Simulation summary

We ran r2SCAN on monoclinic BaSF (C2/m) and found that its computed band gap is 2.76 eV. In the lab, BaSF (C2/m) shows a band gap of 2.7 eV (optical reflectance).
We ran HSEsol on tetragonal AuCu2Zn intermetallic (I-4m2) and found that its computed band gap is 0.00 eV.
We ran r2SCAN+rVV10 on the (11-20) surface of 2H-BaNiO3 (P63/mmc) (8.4 Å film) and found that its computed band gap is 0.94 eV.
When the (11-20) trigonal rubidium potassium iodide RbK2I3 surface (P-3m1) (12.6 Å film) is calculated with HSE06, the computed band gap is 4.35 eV.
When a slab cut parallel to the (110) plane of iridium cobalt germanide Ir2CoGe4 (about 10 Å thick (on the ordered crystal's own axes), with Si for the outermost Ge) is calculated with LDA, the computed band gap is 0.00 eV.
When a slab cut parallel to the (0001) plane of cobalt (about 10 Å thick, with Ir for the outermost Co) is calculated with PBEsol, the computed band gap is 0.00 eV.
When the (101) tetragonal zirconium gold germanide Zr4AuGe surface (P4/mcc) (8.4 Å film) is calculated with PBEsol, the computed band gap is 0.00 eV.
When the (11-20) surface of RbK4CuSb2 (R-3m) (11.8 Å film) is calculated with LDA, the computed band gap is 0.33 eV.
We ran PBEsol on the (010) surface of K2TlBr3 (Immm) (16.3 Å film) and found that its computed band gap is 3.58 eV.
We ran TM on MgTi2C (R-3m) and found that its computed band gap is 0.00 eV.
When the (100) surface plane of monoclinic Au4Sn2Bi3 intermetallic (C2/m) (11.8 Å film) is calculated with MS-B86bl, the computed band gap is 0.00 eV.
When the (100) tetragonal Al2GaBN4 surface (I-4) (10.6 Å film) is calculated with PBEsol+D3 (remark: doubtful: the gap is so narrow that the bands may be crossed or inverted), the computed band gap is 0.08 eV.
When cubic PdGa intermetallic (P213) is calculated with HSEsol, the computed band gap is 0.00 eV.
We ran r2SCAN+rVV10 on the (010) monoclinic MoCrY2CSi2 surface (Cm) (3.7 Å film) and found that its computed band gap is 0.00 eV.
We ran PBEsol on tetragonal PtCs2F4BrCl (I4mm) and found that its computed band gap is 1.65 eV.
When the (11-20) rhombohedral InSbTe2 surface (R3m) (6.4 Å film) is calculated with HSE06, the computed band gap is 0.24 eV.